Computed values

1. BaGe4O9 (space group No. 30): HSE06 theoretical least direct gap 5.13 eV, theoretical band gap with spin-orbit coupling 5.12 eV
2. BiSbSiO5 (space group P21): HSE06 theoretical least direct gap 4.93 eV, theoretical band gap with spin-orbit coupling 4.33 eV
3. Li2GeO3 (space group No. 12): r2SCANh theoretical least direct gap 6.59 eV, theoretical band gap with spin-orbit coupling 6.38 eV, density 4.49 g/cm³, energy above competing phases -42 meV/atom [lab value: Li2GeO3 (Cmc21): optical gap 6.0 eV, density 3.5 g/cm³ (single crystal, 293 K, ultrasonic velocity); Li2GeO3 (phase not stated): optical gap 6.0 eV (approximate value, photoluminescence)]
4. ZnLi2SiSe4 (space group No. 121): HSE06 theoretical least direct gap 3.00 eV, theoretical band gap with spin-orbit coupling 2.86 eV
5. Hf2Sr3O7 (space group No. 68): HSE06 theoretical least direct gap 5.79 eV
6. Pb2SiO5 (space group C2/c): HSE06 theoretical least direct gap 2.90 eV
7. CsAu (space group Pm-3m): HSE06 theoretical least direct gap 1.65 eV
8. YBaKH6 (space group No. 216): HSE06 theoretical least direct gap 3.48 eV, theoretical band gap with spin-orbit coupling 3.23 eV
9. InMg2KO4 (space group No. 10): HSE06 theoretical least direct gap 4.31 eV
10. Cu2LuO4 (space group No. 88): r2SCAN+U+rVV10 theoretical least direct gap 0.64 eV
11. Zn4SeS3 (space group No. 160): HSE06 theoretical least direct gap 2.64 eV, theoretical band gap with spin-orbit coupling 2.51 eV, density 4.37 g/cm³, energy above competing phases 10 meV/atom
12. CaAl2O4 (space group P21/m): HSE06 theoretical least direct gap 6.45 eV, density 3.49 g/cm³ [lab value: CaAl2O4 (P21/c): density 2.98 g/cm³ (printed as relative density)]
13. CaAl2ThO6 (space group P21/m): HSE06 theoretical least direct gap 6.38 eV
14. IrCdSr2O6 (space group No. 14): HSE06 theoretical least direct gap 2.06 eV
15. GaNaH3 (space group No. 14): HSE06 theoretical least direct gap 4.27 eV
16. Zn3CdTe4 (space group No. 121): HSE06 theoretical least direct gap 2.07 eV
17. RhCrO3 (space group No. 33): HSE06 theoretical least direct gap 3.14 eV, density 6.97 g/cm³, energy above competing phases 42 meV/atom
18. Li2MgSnSe4 (space group P212121): HSE06 theoretical least direct gap 2.46 eV, theoretical band gap with spin-orbit coupling 2.34 eV [lab value: Li2MgSnSe4 (orthorhombic diamond-like, Pmn21): band gap 2.62 eV (powder, 300 K, UV-vis-NIR diffuse reflectance)]
19. VS (space group No. 1): HSE06 theoretical least direct gap 1.04 eV
20. AlAgCa3As2Se2 (space group No. 14): HSE06 theoretical least direct gap 1.84 eV, theoretical band gap with spin-orbit coupling 1.76 eV, density 4.35 g/cm³, energy above competing phases 9 meV/atom
21. NaAuS2O8 (space group No. 14): HSE06 theoretical least direct gap 3.53 eV, theoretical band gap with spin-orbit coupling 3.58 eV
22. Al5AsP4 (space group Cmc21): HSE06 theoretical least direct gap 2.87 eV
23. MgAl2ZrN4 (space group R-3m): HSE06 theoretical least direct gap 3.10 eV, theoretical band gap with spin-orbit coupling 2.70 eV
24. B3P (space group No. 205): HSE06 theoretical least direct gap 3.11 eV